DFT results

Co2 Nb1 Pt1 (Fm-3m) / HSE03 (remark: without LO-TO splitting) / top zone-centre optical mode 233 cm⁻¹
tungsten thiotetrachloride (P-1), at 1.5 GPa / HSE06+D3(BJ) (remark: without LO-TO splitting) / top zone-centre optical mode 596 cm⁻¹
Tl2AgIrCl6 (P-3m1) / hybrid DFT (HSE06) (remark: without LO-TO splitting) / top zone-centre optical mode 321 cm⁻¹
ScZrNi2 (Fm-3m) / DFT (LDA) (remark: without LO-TO splitting) / top zone-centre optical mode 244 cm⁻¹
Al2 Mo1 Rh3 (P4/mmm) / BEEF-vdW (remark: without LO-TO splitting) / top zone-centre optical mode 368 cm⁻¹
cubic Cs₂NaAlF₆ / PET-OMat-S (machine-learned potential) (remark: without LO-TO splitting) / top zone-centre optical mode 498 cm⁻¹
ordered Cd₀.₈Zn₀.₂Te (I-4m2) / PET-OMat-S+D3(BJ) (machine-learned potential) (remark: without LO-TO splitting) / top zone-centre optical mode 178 cm⁻¹
TlBiSTe (R3m), on the lattice of KBiSTe / hybrid DFT (HSE06) (remark: without LO-TO splitting) / top zone-centre optical mode 179 cm⁻¹
ordered In₀.₄Al₀.₆P₀.₈Sb₀.₂ (R3m), biaxial ε∥ = +2%, (11-20) plane / DFT-PBEsol (remark: without LO-TO splitting) / top zone-centre optical mode 422 cm⁻¹
Al1 Cd1 P1 Se1 (R3m), in the ZnAlPSe lattice / hybrid DFT (HSE06) (remark: without LO-TO splitting) / top zone-centre optical mode 468 cm⁻¹
ordered In₀.₅Al₀.₅P₀.₅As₀.₅ (Cm) / DFT-PBEsol (remark: without LO-TO splitting) / top zone-centre optical mode 409 cm⁻¹
HfPdZn2 (F-43m) / DFT-PBEsol (remark: without LO-TO splitting) / top zone-centre optical mode 183 cm⁻¹
B2 Rh2 Y1 (Fddd) / PET-OMAD-S (machine-learned potential) (remark: without LO-TO splitting) / top zone-centre optical mode 794 cm⁻¹
As1 Bi1 P1 Sb1 Y4 (P2/m) / MACE-MPA-0 (machine-learned potential) (remark: without LO-TO splitting) / top zone-centre optical mode 238 cm⁻¹
AgGa7 (Fm-3m) / DFT (r2SCAN) (remark: without LO-TO splitting) / top zone-centre optical mode 157 cm⁻¹
Ge1 Rb2 S4 Zn1 (I-42m), in the Rb₂ZnGeSe₄ lattice / hybrid DFT (HSE06) (remark: without LO-TO splitting) / top zone-centre optical mode 385 cm⁻¹
Mg3 O5 Sr2 (Immm), uniaxially strained by +1.6% along [001], zero transverse strain / HISS (remark: without LO-TO splitting) / top zone-centre optical mode 604 cm⁻¹
Li3H3N2 (Pm) / r2SCAN+D4 (remark: without LO-TO splitting) / top zone-centre optical mode 3456 cm⁻¹
tin dioxide (I-4) / DFT-PBEsol (remark: without LO-TO splitting) / top zone-centre optical mode 802 cm⁻¹ [measured: SnO2 (rutile (cassiterite), P42/mnm): highest zone-centre phonon 773 cm⁻¹ (Raman)]
Ba1 S4 Tl2 (Cccm) / DFT-PBEsol (remark: without LO-TO splitting) / top zone-centre optical mode 316 cm⁻¹
Sn2GeSi5 (P3m1), +1.6% biaxial strain in the (0001) plane / DFT (r2SCAN) (remark: without LO-TO splitting) / top zone-centre optical mode 457 cm⁻¹
tin (Cmcm) / DFT-PBEsol (remark: without LO-TO splitting) / top zone-centre optical mode 202 cm⁻¹ [measured: Sn (β-Sn, I41/amd): highest zone-centre phonon 132.5 cm⁻¹ (Γ5 mode, neutron scattering)]
Ga1 Pd1 (Pm-3m) / WC (remark: without LO-TO splitting) / top zone-centre optical mode 151 cm⁻¹
MoAs2 (P-6m2), on the lattice of CrAs2 / MACE-MPA-0 (machine-learned potential) (remark: doubtful: it relaxed to a cell whose proportions differ from the given one's by over 8%; without LO-TO splitting) / top zone-centre optical mode 363 cm⁻¹